DFT results

sX-LDA predicts that CdZnSn₂Te₄ (space group P3m1, No. 156) (superlattice period 1 + 1) has a theoretical electronic band gap of 0.29 eV.
PBEsol+DMFT gives CoTa (space group Pm3̄m, No. 221) (remark: not the ground state) a maximum long-time d-shell magnetic moment in the paramagnetic phase of 0.698 μB, a largest unscreened (instantaneous) d-shell local moment of 1.551 μB and a mass enhancement factor of 1.924.
HSE06 gives cubic perovskite AlLaO₃ a theoretical electronic band gap of 4.90 eV. As measured, AlLaO3 (R-3c) has a band gap of 5.6 eV (single crystal, optical measurement).
HSE06 predicts that InScK₂O₄ (space group P6̄m2, No. 187) (superlattice period 2 + 2) has a heat of formation of -2.26 eV/atom.
HSE06 gives Bi₂Fe₂Sr₂N (space group C2/m, No. 12) (remark: not the ground state) a spin polarisation of the electronic states near the Fermi level of 3.85 % and a highest spin magnetic moment among all atomic sites of 2.896 μB.
revTPSS gives A15 Cr3Rh (space group Pm-3n) a density of states N(E) averaged over approximately EF ± 0.4 eV of 1.446 states/eV per atom.
PET-OMAD-S (machine-learned potential) predicts that KNaCd2Bi2 (space group P-3m1) has a volume of 30.7 Å³ per atom.
HSE06 predicts that Cd₄Mg₂S₄TeSe (space group Cm, No. 8) has a volume of 26.6 Å³ per atom.